Calculated properties

crystal  space group  case  method  remark  cell volume per atom [Å³/atom]  experiment
In5P2AsN2  Cm  -  DFT-PBEsol  -  21.3  -
Zr3Mo2CrN6  P3m1  -  DFT-PBEsol  not the ground state  10.7  -
Ti2CaBaO6  P4/mmm  -  rigid-ion Morse (force field)  -  12.1  -
Cu2Ca3O4Cl2  I4/mmm  +1% equibiaxial strain in (001)  DFT (LDA)  -  13.5  -
Zn2STe  P-4m2  -  rev-vdW-DF2  -  24.6  -
CdBaPF  P4/nmm  -  CHGNet 0.3.0 (machine-learned potential)  -  23.5  -
VTiZr2Si4  Pmm2  at p = 3 GPa  AM05  -  15.5  -
Al5Co2  P63/mmc  +1.5% equibiaxial strain in (0001)  PET-OMAD-S (machine-learned potential)  -  13.7  unstrained Al5Co2 (P63/mmc): volume 13.67 Å³/atom (diffraction)
Hf4Sr2PbBaO12  I4/mmm  +0.5% equibiaxial strain in (001)  DFT-r2SCAN  -  14.1  -
SnSiO4  Cmmm  -  revTPSS  -  10.1  -
C15 Zn2Zr  -  -  DFT (LDA)  -  15.5  volume 16.86 Å³/atom (diffraction)
Al2GaIn3N6  P3m1  under uniaxial strain of -0.75% in the [1-100] direction  DFT-PBEsol  -  13.0  -
In2PSb  P3m1  +1% biaxial strain in the (11-20) plane  DFT-PBEsol  -  30.2  -
NbTaN2  C2/m  under uniaxial strain of -1.6% in the [100] direction  CHGNet 0.3.0 (machine-learned potential)  -  10.9  -
Nb3Mo3C4  P4mm  at 2.5 GPa  DFT-r2SCAN  -  12.2  -
Mg2PbSeTe2  Imm2  under uniaxial strain of +1% in the [010] direction  DFT-PBEsol  -  34.9  -
rock-salt PbTe  Fm-3m  +0.5% equibiaxial strain in (001)  DFT-PBE  -  35.7  unstrained PbTe (Fm-3m): volume 33.36 Å³/atom (120 K, diffraction)
Zn5Se2Te3  R3m  -  MACE-MPA-0 (machine-learned potential)  -  27.4  -
FeSi-type RuSi  P213  -  DFT-r2SCAN  -  13.0  -
Zr2Nb3C2N3  R3m  -  PET-OMat-S (machine-learned potential)  -  11.7  -
body-centered cubic W  -  +1% equibiaxial strain in (001)  spline MEAM (force field)  -  16.4  unstrained W (Im-3m): volume 15.85 Å³/atom (298 K, diffraction)
Mg2SSe  P3m1  -  r2SCAN+D3(BJ)  -  24.1  -
TiSi2O6  C222  -  DFT-PBE  -  16.0  -
Cu2Pt  Fm-3m  -  PET-OMAD-S (machine-learned potential)  -  15.6  -